Calculated properties

1. K<sub>2</sub>ThAu<sub>2</sub>Te<sub>4</sub> (C2/m, #12): DFT-r2SCAN mean atomic volume 35 Å^3/atom
2. Sn2TiS4Se2 (C2/m): r²SCAN+D3(BJ) mean atomic volume 23 Å^3/atom
3. NaCl-type BaTe: PET-MAD-S 1.6 (machine-learned potential) mean atomic volume 44 Å^3/atom [experimental value: volume = 42.62 Å³/atom (diffraction)]
4. SrReF<sub>6</sub> (Fm-3m, #225): DFT-r2SCAN mean atomic volume 21 Å^3/atom
5. LiTl<sub>2</sub>TiCl<sub>6</sub> (P-3m1, #164): PET-OMat-S (machine-learned potential) mean atomic volume 27 Å^3/atom
6. Cd<sub>3</sub>PbTa<sub>4</sub>O<sub>14</sub> (R-3m, #166): DFT-PBEsol mean atomic volume 13 Å^3/atom
7. ordered Cd<sub>0.6</sub>Zn<sub>0.4</sub>S<sub>0.6</sub>Se<sub>0.4</sub> (Imm2, #44): DFT-PBEsol mean atomic volume 24 Å^3/atom
8. Y4CoPd (C2/c): SevenNet-l3i5 (machine-learned potential) mean atomic volume 25 Å^3/atom
9. CaSn<sub>2</sub>O<sub>3</sub> (Pnma, #62): HSE06+D3 mean atomic volume 18 Å^3/atom
10. AgAu<sub>4</sub>In (C2, #5): DFT-r2SCAN mean atomic volume 18 Å^3/atom
11. Tl<sub>2</sub>HfBr<sub>2</sub>I<sub>4</sub> (C2/m, #12): DFT-HSE06 mean atomic volume 40 Å^3/atom
12. SrSbO<sub>2</sub>Cl (Cmcm, #63): SevenNet-0+D3(BJ) (machine-learned potential) mean atomic volume 19 Å^3/atom
13. PtZn<sub>8</sub> (I4/mmm, #139): DFT-r2SCAN mean atomic volume 14 Å^3/atom
14. ordered Ga<sub>0.4</sub>Al<sub>0.6</sub>P (R3m, #160): DFT-HSE06 mean atomic volume 20 Å^3/atom
15. Nb2CuAl3 (P63/mmc): DFT-r2SCAN mean atomic volume 15 Å^3/atom
16. ordered Ag<sub>2</sub>HgSi<sub>0.5</sub>Ge<sub>0.5</sub>Se<sub>2</sub>Te<sub>2</sub> (C2, #5): DFT-r2SCAN mean atomic volume 29 Å^3/atom
17. ZnTa<sub>2</sub>O<sub>6</sub> (C2, #5): DFT-PBEsol mean atomic volume 12 Å^3/atom [experimental value: ZnTa2O6 (Pbcn): volume = 11.32 Å³/atom (diffraction)]
18. ordered Cd<sub>0.8</sub>Zn<sub>0.2</sub>Se<sub>0.4</sub>Te<sub>0.6</sub> (Imm2, #44): Stillinger-Weber (force field) mean atomic volume 30 Å^3/atom
19. ordered Ta<sub>0.25</sub>Nb<sub>0.75</sub>Se<sub>2</sub> (P-3m1, #164): BEEF-vdW mean atomic volume 23 Å^3/atom
20. ordered MoAs<sub>0.75</sub>P<sub>0.25</sub> (Pm, #6): MACE-MPA-0 (machine-learned potential) mean atomic volume 16 Å^3/atom
21. LaY<sub>5</sub>As<sub>6</sub> (C2/m, #12): DFT-PBEsol mean atomic volume 25 Å^3/atom
22. Mg<sub>2</sub>Y<sub>3</sub>Sc (P4/mmm, #123): DFT-r2SCAN mean atomic volume 28 Å^3/atom
23. Ge<sub>2</sub>Sn<sub>3</sub>SiC<sub>6</sub> (P1, #1): DFT-PBEsol mean atomic volume 14 Å^3/atom
24. ordered InGaS<sub>2.5</sub>Se<sub>0.5</sub> (C2, #5): DFT-PBEsol mean atomic volume 20 Å^3/atom
25. K<sub>2</sub>SiAs<sub>2</sub> (Ibam, #72): DFT-PBEsol mean atomic volume 29 Å^3/atom
26. La<sub>3</sub>Co<sub>2</sub>Ge<sub>4</sub> (C2/m, #12): SevenNet-0 (machine-learned potential) mean atomic volume 21 Å^3/atom
27. TaV<sub>5</sub>Cr<sub>2</sub> (I4/mmm, #139): DFT-PBEsol mean atomic volume 13 Å^3/atom
28. Ba<sub>2</sub>Au<sub>5</sub>Ga (I4mm, #107): MACE-MPA-0 (machine-learned potential) mean atomic volume 28 Å^3/atom
29. ordered Cs<sub>0.5</sub>Rb<sub>0.5</sub>InO (Cm, #8): SevenNet-l3i5 (machine-learned potential) mean atomic volume 29 Å^3/atom
30. ordered GaP<sub>0.4</sub>Sb<sub>0.6</sub> (Imm2, #44): DFT-HSE06 mean atomic volume 25 Å^3/atom
31. Cu<sub>2</sub>Al<sub>3</sub> (Fmmm, #69): DFT-r2SCAN mean atomic volume 14 Å^3/atom
32. ordered CdSe<sub>0.2</sub>Te<sub>0.8</sub> (I-4, #82): PET-MAD-S 1.6 (machine-learned potential) mean atomic volume 34 Å^3/atom